Calculated properties

Co2ZnMnSe4 (P-42m) by MACE-MPA-0 (machine-learned potential) (remark: doubtful: it relaxed to a cell whose proportions differ from the given one's by over 8%) -> Voigt–Reuss–Hill shear modulus 15.31 GPa, Young's modulus (Voigt–Reuss–Hill average) 39.36 GPa, ω_max(Γ) of the simulation cell 214.2 cm⁻¹, mixing energy relative to MnCo3Se4 and MnZn3Se4 in the P-43m structure 52.25 meV atom⁻¹, Poisson's ratio (Hill) 0.286, polycrystalline longitudinal elastic wave velocity v_l 3.036 km/s
Ag2HgGeS2Se2 (Fmm2) by DFT (PBEsol) -> Voigt–Reuss–Hill shear modulus 15.80 GPa, Young's modulus (Voigt–Reuss–Hill average) 43.59 GPa, Poisson's ratio (Hill) 0.379, polycrystalline longitudinal elastic wave velocity v_l 3.637 km/s, polycrystalline shear wave velocity 1.606 km/s, Debye temperature from elastic constants 186.9 K
In2TlSc3Te6 (C2/m) by hybrid DFT (HSE06) -> Voigt–Reuss–Hill shear modulus 21.79 GPa, Young's modulus (Voigt–Reuss–Hill average) 53.99 GPa, ω_max(Γ) of the simulation cell 240.6 cm⁻¹, mixing energy relative to ScInTe2 and ScTlTe2 in the R-3m structure 0.541 meV atom⁻¹, Poisson's ratio (Hill) 0.239, polycrystalline longitudinal elastic wave velocity v_l 3.281 km/s
zinc-blende CdSe (F-43m), +2% biaxial strain in the (110) plane by DFT (r2SCAN) -> volume per atom 29.5 Å³/atom; vs experiment: unstrained CdSe (P63mc): volume 28.05 Å³/atom (diffraction)
GaBrI2 (P-1) by rVV10 -> Voigt–Reuss–Hill shear modulus 4.52 GPa, Young's modulus (Voigt–Reuss–Hill average) 11.98 GPa, Poisson's ratio (Hill) 0.325
cubic mercury(II) fluoride by DFT (r2SCAN) -> enthalpy of formation -1.61 eV atom⁻¹; vs experiment: formation enthalpy -400 kJ/mol (298 K)
cobalt arsenic sulfide (Pmn2_1), +2.4% shear deformation between [010] and [001] by CHGNet 0.3.0 (machine-learned potential) -> energy difference ΔE with respect to the unstrained lattice 0.949 meV atom⁻¹, τ_shear 0.804 GPa
GaMg3 (Pm-3m) by SCAN -> volume per atom 20.0 Å³/atom
RuMnTa2 (Fm-3m) by hybrid DFT (HSE06) -> lowest zone-center optical phonon frequency (negative if imaginary) 141.1 cm⁻¹
ZnMg4O5 (I4/mmm) by SCAN+rVV10 -> directional harmonic mean hole mass ⟨1/m_h*⟩⁻¹ 0.838 mₑ
wurtzite indium(III) arsenide (P6_3mc), +2% uniaxial strain parallel to [11-20] by DFT (PBEsol) -> theoretical electronic band gap 0.00 eV; vs experiment: InAs (wurtzite, P63mc): band gap 0.44 eV (nanostructure, 300 K, polarized photocurrent spectroscopy)
Pb3SnSe2Te2 (R3m) by DFT (r2SCAN) -> average electron effective mass 0.15 mₑ
Ga2Al4SbAs5 (R3) by DFT (r2SCAN) -> enthalpy of formation -0.49 eV atom⁻¹
Ga5B3Sb8 (R3m) by PET-MAD-S 1.6 (machine-learned potential) -> volume per atom 24.6 Å³/atom
TiYNO2 (I2_12_12_1) by TM -> volume per atom 11.5 Å³/atom
Au3Ba2Ge (Pmm2) by DFT (r2SCAN) -> lowest zone-center optical phonon frequency (negative if imaginary) 45.46 cm⁻¹
SnCd2Rb2Te4 (C2/m) by DFT (PBEsol) -> total (electronic + ionic) dielectric constant 23.4
ZnSn2PbS4 (Cm), ε_biax = +1.5% in the (100) plane by hybrid DFT (HSE06) -> theoretical electronic band gap 1.78 eV
Ag2HgSnS3Se (Cm), +1% uniaxial strain along [010] by DFT (r2SCAN) -> energy difference ΔE with respect to the unstrained lattice 0.324 meV atom⁻¹, uniaxial stress (+ tensile, − compressive) 0.411 GPa
PtAl4Si (P4/mmm) by DFT (PBEsol) -> volume per atom 17.3 Å³/atom
SnCSi (Imm2), ε_biax = -1.2% in the (001) plane by DFT (LDA) -> theoretical electronic band gap 0.00 eV
Ga6In2Se7S (P3m1) by CAM-B3LYP -> theoretical electronic band gap 3.97 eV
Ga4In2N4SbAs (C2) by DFT (r2SCAN) -> average DOS within approximately ±0.4 eV of the Fermi level 0.193 states/eV per atom, ω_max(Γ) of the simulation cell 713.8 cm⁻¹
SiGe4C (P3m1) by HISS -> lowest zone-center optical phonon frequency (negative if imaginary) 74.20 cm⁻¹